DFT results

SnSi5C4Ge2 in P3m1, +1.5% biaxial strain in the (10-10) plane, other dimensions held by GFN1-xTB (tight binding) => electronic density of states near the Fermi level (within about 0.4 eV) 0.099 states/eV per atom, energy difference ΔE with respect to the unstrained lattice 6.515 meV/atom, average in-plane normal stress (+ tensile, − compressive) 4.379 GPa
HfMoS5 in Pm, No. 6, at 2.5 GPa by PBE => electronic density of states near the Fermi level (within about 0.4 eV) 0.225 states/eV per atom
ordered W0.5Mo0.5Te2 in P21/m, No. 11 by PBE+D3(BJ) => electronic density of states near the Fermi level (within about 0.4 eV) 0.334 states/eV per atom
MgMn6Sn6 in P6/mmm, No. 191, -1.5% biaxial strain in (0001), no Poisson relaxation by PBEsol => electronic density of states near the Fermi level (within about 0.4 eV) 0.613 states/eV per atom, spin polarization near E_F -25.07 %, maximum local spin moment 2.240 Bohr magnetons, energy difference ΔE with respect to the unstrained lattice 7.774 meV/atom, average in-plane normal stress (+ tensile, − compressive) -4.843 GPa; vs experiment: unstrained MgMn6Sn6 (P6/mmm): ordered moment = 2.32 μB (powder, for Mn, 2 K, neutron diffraction)
ordered VS1.5Se0.5 in P-6m2, No. 187, +3% (0001) biaxial strain by r2SCAN+rVV10 => electronic density of states near the Fermi level (within about 0.4 eV) 0.272 states/eV per atom, spin polarization near E_F -7.21 %, maximum local spin moment 1.067 Bohr magnetons
Ga2NAs in Pm, No. 6, constrained to the Ga2NP lattice by PBEsol+D3(BJ) => electronic density of states near the Fermi level (within about 0.4 eV) 0.083 states/eV per atom
Pb3C2Ge in P3m1, at 3 GPa by r2SCAN => electronic density of states near the Fermi level (within about 0.4 eV) 0.223 states/eV per atom
Zn3O4 in Fd-3m, No. 227 by revPBE => electronic density of states near the Fermi level (within about 0.4 eV) 0.824 states/eV per atom